* monoclinic NbWS3Se (C2/m), isolated sheet, 1 layer: PBE+D3(BJ) cleavage energy 0.57 J/m2
* rhombohedral Li3Ga2 intermetallic (R-3m), (0001) face, 13.8 Å film: WC (remark: doubtful: it includes the strain energy of another functional's geometry) surface energy 1.93 J/m2
* monoclinic InSe (C2/m), sheet, 3 layers: PBE+D3(BJ) mean distance to the nearest neighbour 2.690 Å, height between the outermost atoms 12.19 Å, mean spacing of the layers 4.466 Å
* trigonal PbGeCTe (P3m1), isolated sheet, 2 layers: LDA work function 3.65 eV
* SiGe7 (Amm2), neutral Si-on-Ge antisite (site 2 of 5), 32-atom cell, Si-rich: PBE formation energy 0.09 eV
* tetragonal BiSi2NbO8 (I-4m2): MACE-MPA-0+D3(BJ) (machine-learned potential) volume 11.8 Å³/atom
* Ta2NbN3 (P3), neutral Nb vacancy (6-fold site), 36-atom cell, from the pure elements: SevenNet-0 (machine-learned potential) formation energy 2.46 eV
* rhombohedral Li2CdMn3O8 (lithium cadmium manganese oxide) (R-3m), V_Mn (q = 0), 28-atom cell: PBE mean outward shift of the defect site's first shell of neighbours 0.229 Å, largest shift of a host atom 0.394 Å
* rhombohedral bismuth(III) selenide (R-3m), isolated sheet, 2 layers: HSE06@PBE computed smallest direct gap 0.873 eV; vs measured: Bi2Se3 (tetradymite-type, 6 quintuple layers, R-3m): optical gap = 0.5 eV (few layers, film, 6 layers, optical absorption)
* ZnGeN2 (R3m), (11-20) surface, 4.8 Å film: PBEsol electron affinity 5.04 eV
* monoclinic Al4Se3S (Cm), Al_S (q = 0), 32-atom cell, from the pure elements: PET-OMat-S+D3(BJ) (machine-learned potential) formation energy 4.39 eV
* tetragonal Al4PAs2Sb (P-42m), Se_P, 1 in 8: PBE+D3(BJ) computed widest gap near the Fermi level 0.622 eV, computed gap between filled and empty levels 0.000 eV
* wurtzite tin carbide (10-10), 6.1 Å film, hydrogen-capped: PW91 ionization energy 4.61 eV
* zinc-blende aluminum phosphide: rSCAN computed band gap 1.95 eV; vs measured: band gap = 2.45 eV (300 K, indirect absorption edge)
* orthorhombic BaSrCoNiO5 (Pmmm): WC volume 12.5 Å³/atom
* orthorhombic In2AlP2As (Imm2), V_As (q = 0), 30-atom cell: r2SCAN mean outward shift of the defect site's first shell of neighbours -0.104 Å, largest shift of a host atom 0.479 Å
* trigonal Hf2N2Se (10-11) (P-3m1), 11.2 Å film: PET-OMat-S (machine-learned potential) surface energy 1.67 J/m2
* vacancy-ordered double perovskite rubidium hexachloropalladate (111), 22.8 Å film: HSEsol ionization energy 7.71 eV
* tetragonal TiTaNbC3 (titanium tantalum niobium carbide) (I4mm): PBE formation energy -0.76 eV/atom
* orthorhombic LaTeO (Cmce): PBE volume 23.9 Å³/atom
* hexagonal Mg5Pb intermetallic (P-62m), (10-10) face, 19.3 Å film: PBEsol density of states within about 0.2 eV of the Fermi level 0.510 states/eV per atom
* tetragonal TiRu2 intermetallic (I4_1/amd), (001) face, 5.9 Å film: PBEsol mean distance to the nearest neighbour 2.617 Å, distance between the film's outermost nuclei 3.822 Å, shortest distance between two atoms 2.583 Å
* trigonal diniobium carbide (P-3m1), N_C, 25% N: r2SCAN density of states within about 0.4 eV of the Fermi level 0.396 states/eV per atom
* rock-salt titanium nitride (001), 12.6 Å film: r2SCAN (remark: doubtful: it includes the strain energy of another functional's geometry) surface energy 1.39 J/m2
* trigonal Ta2NbC3 (tantalum niobium carbide) (P-3m1): PBE elastic constant C33 543.0 GPa, elastic constant C44 246.5 GPa
* cubic Ca3AsCl3 (Pm-3m), S_Cl, 1 in 12: r2SCAN computed widest gap near the Fermi level 2.341 eV, computed gap between filled and empty levels 0.000 eV
* trigonal PtCu2 intermetallic (P-3m1), Ni_Pt, 1 in 9: PBE lattice constant a 2.680 Å, lattice constant c 6.388 Å, mean distance from the doped site to its 12 nearest neighbours 2.653 Å, change in volume per atom -1.499 %
* rhombohedral InGa2AlAs4 (indium gallium aluminum arsenide) (R3m), (11-20) face, 4.1 Å film: AM05 ionization energy 5.20 eV
* rock-salt indium nitride (Fm-3m): HSE06 computed band gap 0.98 eV; vs measured: InN (P63mc): band gap = 0.7 eV (photoluminescence)
* rutile hafnia (001), 8.1 Å film: PBE surface energy 1.98 J/m2
* tetragonal K2PtH4 (potassium platinum hydride) (I4/mmm): PBEsol formation energy -0.42 eV/atom
* hexagonal BaSrMn2O6 (barium strontium manganese oxide) (P-6m2): LDA+U (remark: not the ground state) largest spin moment on one atom 2.942 μB